First-principles data

MnRh7Se36Cl24 (P1)
functional: r²SCAN+rVV10
compression modulus: 17 GPa

Mg17Zn9RuO27 (R3m)
functional: HSE06
theoretical energy gap: 2.76 eV

Nd3NS3 (Pnma)
functional: r²SCAN+rVV10
remark: 4f levels left out
theoretical energy gap: 1.40 eV

CdGa4P4S (R3m), (11-20) surface
functional: r²SCAN+D3
IE (semilocal DFT): 5.53 eV
electron affinity (semilocal DFT): 3.61 eV

Sc11Ga20WO48 (P1)
functional: r2SCAN
total magnetic moment per atom: 0.04 μB/atom

CaAcIn(11-20) surface (P63/mmc)
functional: PBEsol
electron work function: 3.23 eV

PbGe2I6 (R-3), ion: I, by: vacancy, directions: 1
functional: r²SCAN+rVV10 (on a learned potential's structures, which DFT didn't relax again where its forces were small, with any size correction from that potential's own relaxations)
diffusion barrier of iodine vacancies along the easiest route: 0.73 eV

Ti6SiN4 (Cmcm)
functional: r2SCAN
atomic volume: 11.1 A^3/atom

LuMg24Al15N32 (P1)
functional: r²SCANh
E_form: -1.13 eV/atom

InTaF6(100) surface (Fm-3m)
functional: band alignment in G0W0 (on r²SCAN's bands)
E_vac − E_VBM (G0W0, lowest-energy surface): 9.23 eV
G0W0 electron affinity of the most stable surface: 1.61 eV

In6MoO12 (R-3), interstitial Cu
functional: the study of a defect (r²SCAN, against HSE06's band edges, with one trapped carrier's self-interaction removed)
mid-gap defect formation energy in the most favourable chemical-potential limit: 0.46 eV
energy to form the interstitial from its elemental reservoir at a mid-gap Fermi level: 0.46 eV

In28Ga3AlO48(111) surface (P-1)
functional: r2SCAN
specific surface energy: 1.00 J m⁻²

Ce2Ni21B6 (Fm-3m)
functional: r2SCAN
atomic volume: 10.3 A^3/atom
experiment: volume 10.50 Å³/atom (diffraction)

Pr3HoO6 (Ia-3)
functional: r2SCAN
D_calc: 6.69 g/cm³
energy above the convex hull of competing phases: 22 meV/atom

Sr3CoN3 (P63/m), (10-11) surface
functional: r2SCAN
specific surface energy: 0.88 J m⁻²

MgZn7In8Al8O32 (Fmm2)
functional: r²SCANh
E_form: -2.32 eV/atom